First-principles data

Compound & Symmetry & Case & Method & Remark & top zone-centre optical mode [cm-1] & measured \\
\hline
galena (PbS) & Fm-3m & biaxially strained by +1.5% in the (001) plane, cell otherwise fixed & optB86b-vdW & without LO-TO splitting & 68 & unstrained PbS (Fm-3m): highest zone-centre phonon = 65.04 cm⁻¹ (300 K, zone-centre TO phonon) \\
WSnTe8 & P422 & - & GGA-PBEsol & without LO-TO splitting & 172 & - \\
Al4Bi3GaO12 & R3 & - & SevenNet-l3i5 (machine-learned potential) & without LO-TO splitting & 729 & - \\
Nb2TaK3O9 & Cm & - & MACE-MPA-0 (machine-learned potential) & without LO-TO splitting & 814 & - \\
TiNbSi4 & C2/m & - & MACE-MPA-0 (machine-learned potential) & without LO-TO splitting & 396 & - \\
Te & P3_121 & - & RPBE & without LO-TO splitting & 123 & highest zone-centre phonon = 141.2 cm⁻¹ (powder, Raman) \\
ReNb2WS8 & P-6m2 & - & GFN1-xTB (tight binding) & without LO-TO splitting & 429 & - \\
Al2AsSb & R3m & - & PBE+D3(BJ) & without LO-TO splitting & 361 & - \\
CuAgIr & P3m1 & - & PET-OMat-S (machine-learned potential) & without LO-TO splitting & 219 & - \\
GaBP2 & R3m & - & PET-MAD-S 1.6 (machine-learned potential) & without LO-TO splitting & 717 & - \\
InB2P3 & Imm2 & - & MACE-MPA-0 (machine-learned potential) & without LO-TO splitting & 486 & - \\
low quartz (SiO2) & - & biaxially strained by -1% in the (0001) plane & revPBE & without LO-TO splitting & 1100 & unstrained SiO2 (P3221): highest zone-centre phonon = 1157 cm⁻¹ (1.5 K, infrared reflectivity fit) \\
ordered In0.5Ga0.5As0.5Sb0.5 & Pmm2 & - & GGA-PBE & without LO-TO splitting & 214 & - \\
cubic Sn3Y & - & - & GGA-PBE & without LO-TO splitting & 142 & - \\
AlP & P63/mmc & - & optB88-vdW & without LO-TO splitting & 530 & - \\
Ge3N4 & I-43d & on the lattice of Zr3N4 & GGA-PBEsol & without LO-TO splitting & 875 & unstrained Ge3N4 (Fd-3m): highest zone-centre phonon = 856 cm⁻¹ (powder, Raman spectroscopy) \\
Pb2SSe & P-4m2 & - & LAK & without LO-TO splitting & 193 & - \\
fluorite-type CoSi2 & - & biaxially strained by +2% in the (001) plane, cell otherwise fixed & GFN1-xTB (tight binding) & without LO-TO splitting & 304 & - \\
ZnSnO2 & P4/nmm & - & LDA & without LO-TO splitting & 555 & - \\
ordered Cd0.5Zn0.5Te & P-4m2 & - & PET-OMAD-S (machine-learned potential) & without LO-TO splitting & 174 & - \\
VMgPBr & Pmm2 & - & MACE-MPA-0 (machine-learned potential) & without LO-TO splitting & 370 & - \\
FePd & P-6m2 & - & EAM (force field) & without LO-TO splitting & 240 & - \\
SnSi11 & P-4m2 & biaxially strained by +3% in the (001) plane, cell otherwise fixed & r²SCAN & without LO-TO splitting & 475 & - \\
VBi2TaO10 & Amm2 & - & CHGNet 0.3.0 (machine-learned potential) & without LO-TO splitting & 872 & - \\
α-Mg & - & - & PBE+D3(BJ) & without LO-TO splitting & 280 & highest zone-centre phonon = 7.23 THz (hcp, 290 K, Γ3+ mode, from force-constant fit to measured phonon data) \\
tetragonal TiSrO3 & I4/mcm & biaxially strained by -2% in the (001) plane & LDA & without LO-TO splitting & 877 & unstrained TiSrO3 (cubic perovskite, Pm-3m): highest zone-centre phonon = 544 cm⁻¹ (single crystal, 300 K, infrared ellipsometry) \\
SnPtCdLi & F-43m & lattice fixed to that of LiMgPtSn & GGA-PBEsol & without LO-TO splitting & 322 & - \\
SnSi5C6 & Cm & - & SevenNet-l3i5 (machine-learned potential) & without LO-TO splitting & 782 & - \\
marcasite-type OsSb2 & - & - & GGA-PBEsol & without LO-TO splitting & 233 & - \\
SnZrMg4Si2N8 & P1 & - & PET-OMat-S (machine-learned potential) & without LO-TO splitting & 811 & - \\
MoHfN2 & P-3m1 & - & MACE-MPA-0 (machine-learned potential) & without LO-TO splitting & 471 & - \\
Zr2NbSiO8 & I-4 & - & SevenNet-0 (machine-learned potential) & without LO-TO splitting & 771 & - \\